Computed values

Q: What does DFT (r2SCAN) give for MoMnGaC [P6₃mc, no. 186]?
A: The volume per atom is 12 Å3/atom.

Q: What does DFT (r2SCAN) give for BaCN₂ [R3̄m, no. 166]?
A: The volume per atom is 20 Å3/atom.

Q: What does r2SCAN+rVV10 give for AgSbTe2 [R-3m]?
A: The volume per atom is 28 Å3/atom.
Measurements on AgSbTe2 (P4/mmm) find a volume of 27.91 Å³/atom (293 K, diffraction).

Task: estimate the r2SCAN+rVV10 result for NiAs-type MgS.
Answer: volume per atom 18 Å3/atom
In the lab, MgS (Fm-3m) shows a volume of 17.61 Å³/atom (diffraction).